DFT results

Task: estimate the GGA-PBE result for ordered Hf0.25Zr0.5Ti0.25O2 (space group Amm2) (at 16 GPa).
Answer: longest distance from Zr to its first shell of neighbours 2.056 Å and change in volume -7.878 %

Task: estimate the GGA-PBEsol result for MgGeV2O8 (space group Amm2) (remark: doubtful: it includes the strain energy of another functional's geometry).
Answer: formation energy -2.06 eV/atom

Task: estimate the TPSS result for CaZn2P2 (space group P-3m1) (on the lattice of CaZn2As2).
Answer: calculated smallest direct gap 0.916 eV

Task: estimate the GGA-PBEsol result for Cd6S5Se (space group P3m1).
Answer: lowest optical phonon at the zone centre (negative if imaginary) 26.42 cm⁻¹

Task: estimate the GGA-PBE result for Sr2FeH6 (space group Fm-3m).
Answer: lowest optical phonon at the zone centre (negative if imaginary) 136.2 cm⁻¹

Q: What does HSE06@PBE give for Si2N2O (space group Cmc21) (+2% biaxial strain in the (100) plane)?
A: The calculated band gap is 6.29 eV.

Q: What does GGA-PBE give for Cu3NiSb3As5 (space group Pm)?
A: The density is 6.912 g/cm³, the mean distance to the nearest neighbour is 2.485 Å, the lattice constant a is 4.995 Å, the lattice constant b is 3.871 Å, the lattice constant c is 12.30 Å and the β of the conventional cell is 91.44 °.

Experimentally, SiO2 (P42/mnm) has an optical gap of 8.75 eV (single crystal, 290 K, optical absorption threshold).
Q: What does HSE06@PBE give for orthorhombic tridymite (silica) (space group C2221)?
A: The calculated smallest direct gap is 7.449 eV.

Q: What does LDA+SOC give for 1T'-tantalum ditelluride (space group C2/m) (-1.5% biaxial strain in the (001) plane, other dimensions held)?
A: The density of states within about 0.2 eV of the Fermi level is 0.381 states/eV per atom.

Task: estimate the GGA-PBEsol result for FePdAsCl (space group Pmm2).
Answer: calculated band gap 0.00 eV

Q: What does GGA-PBE give for ordered Na0.5Li0.5I3O8 (space group P-4)?
A: The volume is 16.4 Å³/atom.

Q: What does PET-OMat-S (machine-learned potential) give for Ge3Sn3N8 (space group P-6) (remark: without LO-TO splitting)?
A: The highest zone-center phonon frequency is 812 cm-1.

Task: estimate the r²SCAN result for InBNSb (space group P3m1) (remark: without LO-TO splitting).
Answer: highest zone-center phonon frequency 842 cm-1

Q: What does GGA-PBEsol give for CaMg2As2 (space group P-3m1) (+1.6% biaxial strain in the (0001) plane)?
A: The strain normal to the (0001) plane is -0.994 %.

Task: estimate the GGA-PBEsol result for Na2CdSiO4 (space group C2221).
Answer: volume 14.2 Å³/atom

Task: estimate the GGA-PBE result for InAlSbAs (space group R3m) (remark: without LO-TO splitting).
Answer: highest zone-center phonon frequency 294 cm-1

Q: What does PET-OMat-S (machine-learned potential) give for ordered CdS0.5Se0.5 (space group R-3m)?
A: The formation energy is -0.49 eV/atom.

Task: estimate the PET-MAD-S 1.6+D3(BJ) (machine-learned potential) result for 24R-silicon carbide (-1.5% biaxial strain in the (0001) plane, other dimensions held).
Answer: energy relative to the unstrained cell 8.476 meV/atom and mean in-plane stress, positive in tension -9.144 GPa

Task: estimate the MACE-MPA-0 (machine-learned potential) result for YHg (space group Pm-3m).
Answer: formation energy -0.51 eV/atom

As measured, ZnS (P63mc) has a volume of 19.81 Å³/atom (diffraction).
Task: estimate the PET-OMAD-S (machine-learned potential) result for 2H-zinc sulfide.
Answer: volume 19.2 Å³/atom

Q: What does GGA-PBEsol give for MnSiSb2 (space group P3m1) (+3% biaxial strain in the (0001) plane, other dimensions held)?
A: The net magnetic moment is 0.91 μB/atom.

Task: estimate the rVV10 result for BN (boron nitride) (space group P63/mmc) (-1% biaxial strain in the (0001) plane).
Answer: lowest optical phonon at the zone centre (negative if imaginary) 36.57 cm⁻¹

Q: What does DFT-LDA give for CoP3 (space group Im-3) (+0.75% biaxial strain in the (111) plane) (remark: doubtful)?
A: The density of states within about 0.4 eV of the Fermi level is 0.058 states/eV per atom.

Q: What does GGA-PBE give for La2V2O9 (space group C2/m) (at 10 GPa)?
A: The volume is 12.7 Å³/atom.